First-principles data

With a calculation of effective masses (r²SCAN on HSE06's structure, without spin-orbit coupling), we obtain for corundum-type Mg₄Ta₂O₉ in P3̄c1, trigonal a m*e along the lightest axis of 1.05 m₀, a m*e along the heaviest axis of 1.73 m₀, an electron density-of-states effective mass of 1.35 m₀, an interband spacing to the next-higher band at the electron band edge of 0.64 eV, a minimum energy separation to the next conduction band for states near the CBM of 0.22 eV and an energy separation between the CBM and the opposite-spin conduction band edge of 0.00 eV. With r²SCAN, we obtain for Nd₃TiSb₅ in P6₃/mcm, hexagonal a lowest antisite pair formation energy of 2.58 eV. Calculations on Mg₃₂SnC₁₅ in Im3̄m, cubic with r²SCANh yield a ρ_calc of 2.67 g/cc and an energy relative to the most stable decomposition products of 222 meV per atom. Calculations on potassium trivanadate (KV₃O₈) in P2₁/m, monoclinic with r²SCAN+rVV10 yield a self-trapped hole level depth of 1.33 eV and a self-trapping energy EST of a hole of 0.528 eV. With HSE, we obtain for double perovskite barium magnesium tungstate in Fm3̄m, cubic an enthalpy of formation of -2.79 eV per atom. With r²SCAN+rVV10, we obtain for (C5H9N4)(CH3O3S)·H2O in P-1 a total magnetic moment per atom of 0.00 μB/atom. With r²SCAN+rVV10, we obtain for Tl₂CdCl₈ in C2/m, monoclinic a bulk modulus B0 of 17 GPa. Calculations on magnesium orthoborate (Mg₃(BO₃)₂) in Pnnm, orthorhombic with r²SCAN yield a ρ_calc of 3.10 g/cc, an energy relative to the most stable decomposition products of -11 meV per atom and a cohesive energy of 6.03 eV per atom. As measured, Mg3(BO3)2 (Pnnm) has a density of 3.1 g/cm³ (kotoite). Calculations on GaAl₇Ta₁₆O₄₈ in Fmmm, orthorhombic with r²SCAN yield a bulk modulus B0 of 254 GPa. With r²SCAN+U (on a learned potential's structures, which DFT didn't relax again where its forces were small, with any size correction from that potential's own relaxations), we obtain for TiV2O4 in C2/m (ion: Cu, by: interstitial, directions: 1) an interstitial Cu migration barrier along the lowest-energy path of 0.114 eV. Calculations on Pu₅Ru₂Pt in I4/mcm, tetragonal with r²SCAN yield a bulk modulus B0 of 88 GPa. Calculations on orthorhombic lanthanum indate with r²SCAN yield a volume per atom of 14.1 Å³ per atom. In the lab, it shows a volume of 13.97 Å³/atom (295 K, diffraction).